rev-vdW-DF2 run on Sn2PtSe6 (P-31m), +0.75% biaxial strain in the (0001) plane finished: calculated bandgap = 0.3 eV
PBEsol run on delafossite CuYO2 (R-3m, #166), applied [11-20]–[1-100] shear of +3% finished: calculated smallest direct gap = 2.658 eV
BEEF-vdW run on β-molybdenum disilicide (P6222, #180), (10-10)-plane biaxial strain: +1.2% (remark: without LO-TO splitting) finished: highest phonon wavenumber at q = 0 (without LO–TO splitting) = 394 cm⁻¹; vs experiment: unstrained MoSi2 (I4/mmm): highest zone-centre phonon = 440 cm⁻¹ (Raman scattering)
r2SCAN run on rhombohedral NbLiSeO6 (R3, #146) (remark: doubtful: two programs disagree under PBEsol) finished: hole effective mass (harmonic mean over directions) = 2.481 m_0
GAM run on trigonal Ga6P2AsSb3 (P3m1, #156) finished: bulk modulus = 49 GPa
rev-vdW-DF2 run on tetragonal GaCa3N3 (P4/mmm, #123) finished: C33 = 150.0 GPa, C44 = 38.24 GPa, Poisson's ratio from the Hill-averaged bulk and shear moduli = 0.245, longitudinal sound velocity vl (polycrystalline) = 6.353 km s⁻¹, isotropic aggregate VS = 3.693 km s⁻¹, Debye temperature (elastic) = 481.0 K
PBEsol run on rhombohedral AlGa2BAs4 (R3m, #160) finished: volume per atom = 20 Å^3/atom
PBEsol run on hexagonal LaCsS2 (P63/mmc, #194) finished: bulk modulus = 40 GPa
PET-OMat-S (machine-learned potential) run on monoclinic RhIr5Si4 (C2/m, #12) (remark: without LO-TO splitting) finished: highest phonon wavenumber at q = 0 (without LO–TO splitting) = 459 cm⁻¹
HSE06 run on O3-lithium chromium oxide finished: largest on-site spin moment = 2.613 μB; vs experiment: ordered moment = 2.68 μB (for Cr, neutron diffraction)
PBEsol run on Cd2Zn2SSe3 (P3m1) finished: enthalpy of formation = -0.6 eV/atom
PBEsol on HSE06 bands+SOC run on wurtzite cadmium sulphide, +1% axial strain in the [0001] direction finished: electron mobility (directional average, 300 K) = 390.3 cm²/(V s), longitudinal electron mobility (parallel to stress, 300 K) = 393.5 cm²/(V s), mean electron mobility transverse to the applied stress at room temperature = 388.6 cm²/(V s), hole mobility μh at room temperature (averaged over directions) = 24.47 cm²/(V s), μh along the stress axis at room temperature = 18.64 cm²/(V s), μp (⊥ stress, avg., 300 K) = 27.38 cm²/(V s); vs experiment: unstrained CdS (hexagonal, P63mc): electron mobility = 350 cm²/(V s) (300 K); unstrained CdS (wurtzite, P63mc): hole mobility = 50 cm²/(V s) (300 K)
r2SCAN run on SrSnO3 (R-3) finished: volume per atom = 15 Å^3/atom; vs experiment: SrSnO3 (Pnma): volume = 13.13 Å³/atom (diffraction)
MACE-MPA-0 (machine-learned potential) run on tetragonal GaY2 (I4/mmm, #139) finished: lowest zone-center optical phonon frequency (negative if imaginary) = 88.72 cm⁻¹
r2SCAN run on TaWS2Te2 (P3m1) finished: calculated bandgap = 0.0 eV
PBEsol run on tetragonal Cu2RuTi (P4/mmm, #123) finished: lowest zone-center optical phonon frequency (negative if imaginary) = 174.0 cm⁻¹, phonon-induced electrical resistivity parallel to the basal plane at room temperature = 14.85 μΩ-cm, c-axis electron-phonon resistivity at room temperature = 12.40 μΩ-cm, electron-phonon coupling constant λ = 0.089, 300 K electron mean free path = 28.24 nm